In the lab, Ca2N (R-3m) shows a bulk modulus of 48.9 GPa (powder, synchrotron XRD in a diamond anvil cell without pressure medium).
Q: What does GGA-PBEsol give for Ca2N [R-3m]?
A: The bulk modulus B is 36 GPa.

Q: What does GGA-PBEsol give for AgMo3 [Pm-3m]?
A: The DOS within ~0.2 eV of EF is 0.604 states/eV per atom, the Fermi-surface average of vF is 6.347 10⁵ m/s, the GH is 96.98 GPa, the polycrystalline Young's modulus (Hill) is 257.0 GPa, the C11 is 303.9 GPa and the C12 is 214.8 GPa.